DFT results

formula; space group; system; functional; remark; formation energy from the elements [eV atom⁻¹]; observed
lithium zinc silicate; C2/m; -; RPA@r²SCAN; -; -2.37; -
ordered HfS1.5Se0.25Te0.25; P3m1; -; DFT-LDA; doubtful: it includes the strain energy of another functional's geometry; -1.53; -
FeCo2Ga; P4/mmm; -; DFT-LDA; -; -0.18; FeCo2Ga (Fm-3m): formation enthalpy = -103.2 kJ/mol (powder, 298 K, high-temperature direct synthesis calorimetry)
KAgCl3; R-3c; started as R3c; PET-OMat-S (machine-learned potential); -; -1.21; -
NbNi; Pm-3m; -; MACE-MPA-0 (machine-learned potential); -; -0.03; NbNi (phase not stated): formation enthalpy = -45.2 kJ/mol
HfZrSiO6; I4mm; -; r²SCAN+rVV10; doubtful: it includes the strain energy of another functional's geometry; -3.03; -
Ti2ScSrBa2O9; P-3m1; -; r2SCAN meta-GGA; -; -3.32; -
La2Ir; R-3m; -; DFT (PBEsol); -; -0.52; -
WTaSi2C4; P3m1; -; WC; doubtful: it includes the strain energy of another functional's geometry; 0.11; -
ordered TiRhGa0.5Al0.5; P-6m2; -; rev-vdW-DF2; -; -0.76; -
Ag3RhSc4; P4/mmm; -; RPA@r²SCAN; -; -0.43; -
ZnSrSi; P-6m2; -; SCAN+rVV10; -; -0.47; -
C14 Cr2Ta; -; -; MACE-MPA-0 (machine-learned potential); -; -0.12; Cr2Ta (phase not stated): formation enthalpy = -27 kJ/mol
ordered Zr0.25Ti0.75V2N; I4mm; -; BEEF-vdW; doubtful: it includes the strain energy of another functional's geometry; -0.82; -
Hf2Fe2Ir2TlGa; P-4m2; -; PET-OMat-S (machine-learned potential); -; -0.31; -
ordered Hf0.75Zr0.25Se2; Pmmm; -; LAK; doubtful: it includes the strain energy of another functional's geometry; -1.01; -